When B1 Br1 Mg2 N2 (space group C2/c) is calculated with B3LYP, the calculated electronic band gap is 5.09 eV.
When Hf3 Se1 (space group Cmcm) is calculated with r2SCAN meta-GGA, the calculated electronic band gap is 0.00 eV.
When Ag1 Au1 O4 Sr2 (space group C2/m) (+1% biaxial strain parallel to (100)) is calculated with HSE06 hybrid DFT, the calculated electronic band gap is 1.95 eV.
When yttrium(III) selenide (Y2Se3) (space group C2/c) (constrained to the Sc2Se3 lattice) is calculated with evGW0@r2SCAN, the calculated electronic band gap is 1.38 eV.
When SiGe (space group R3) is calculated with HSE06 hybrid DFT, the calculated electronic band gap is 0.00 eV. When Si0.5Ge0.5 (alloy, amorphous) is measured, the optical gap is 1.45 eV (film, hydrogenated a-Si,Ge:H, about 50 at.% Ge, glow discharge, Tauc plot).
When Ag2 Cd1 Pb1 S2 Se2 (space group Fmm2) (under +2.4% shear between [100] and [010]) is calculated with HSE12+SOC (remark: doubtful), the calculated electronic band gap is 0.52 eV.
We ran DFT-LDA on Ag2 Cu3 Ni1 (space group P-3m1) and found that its calculated electronic band gap is 0.00 eV.
We ran AM05 on Y2OSeF2 (space group R-3m) and found that its calculated electronic band gap is 2.54 eV.
We ran DFT (PBEsol) on LiAgS (space group Cmme) and found that its calculated electronic band gap is 1.54 eV.
When ordered Hg0.75Zn0.25S0.25Te0.75 (space group R3m) is calculated with DFT-LDA, the calculated electronic band gap is 0.00 eV.
We ran HSE06 hybrid DFT on Sc8Zr2ZnHg (space group I4/mmm) (-1% uniaxial strain along [110]) and found that its calculated electronic band gap is 0.00 eV.
When rhombohedral antimony telluride (space group R-3m) (+0.8% [1-100] uniaxial strain) is calculated with HSE06+D3(BJ) (remark: doubtful: the gap is so narrow that the bands may be crossed or inverted), the calculated electronic band gap is 0.13 eV. Experiment gives unstrained Sb2Te3 (layered quintuple-layer structure, R-3m) a band gap of 0.2 eV (scanning tunneling spectroscopy).
We ran HSE06 hybrid DFT on Ba1 K1 O6 Ta2 (space group Fm-3m) and found that its calculated electronic band gap is 0.00 eV.
When ordered ZnSn0.5Si0.5N2 (space group I-4) (+1% biaxial strain parallel to (001)) is calculated with r2SCAN meta-GGA, the calculated electronic band gap is 1.79 eV.
We ran vdW-DF2 on ordered Mg0.2Zn0.8Te (space group I-4m2) and found that its calculated electronic band gap is 0.68 eV.
We ran HSE06 hybrid DFT on Mo1 N2 Nb1 Ti2 (space group P4mm) and found that its calculated electronic band gap is 0.00 eV.